Simulation summary

| crystal | symmetry | system | method | remark | result | expt. |
|---|---|---|---|---|---|---|
| InGa2P2As | #8 | - | vdW-DF | - | CBM effective mass 0.07 m_0 | - |
| O1-NiO2 | #164 | ultrathin sheet, 2-layer slab | PBE+D3(BJ) | - | electron affinity (EA) 7.01 eV | - |
| rock-salt ZrN | - | neutral native nitrogen interstitial (N_i), Zr-rich environment, 32 atoms per supercell | rev-vdW-DF2 | doubtful: it includes the strain energy of another functional's geometry | energy of formation 7.32 eV | - |
| LiNiO2 | #141 | (001) surface, 6.3-Å-thick slab | GGA-PBEsol | - | calculated bandgap energy 0.00 eV | bulk LiNiO2 (R-3m): band gap = 0.4 eV (powder) |
| wurtzite InP | P63mc | (10-10) surface, 7.3 Å film | GGA-PBE | - | electron affinity (EA) 4.04 eV | InP (F-43m): electron affinity = 4.4 eV (approximate value) |
| AlFeP2S6 | - | sheet | RPBE | - | magnetic moment per atom 0.30 Bohr magnetons per atom | - |
| L10 CoPt | P4/mmm | - | GGA-PBEsol | - | a 2.659 Å; c-axis length 3.657 Å; volumetric mass density 16.32 g/cm3; mean nearest-neighbour (NN) spacing 2.622 Å; average bond length from Co to its 12 closest atoms 2.635 Å | a = 2.691, c = 3.684 Å (diffraction); CoPt (phase not stated): density = 15.7 g/cm³ (X-ray density) |
| Sn2S3Se | Imm2 | P substituting for Se, 1 in 4 | r²SCAN | - | calculated width of the largest electronic gap close to EF 0.424 eV; calculated energy gap between occupied and unoccupied states 0.000 eV | - |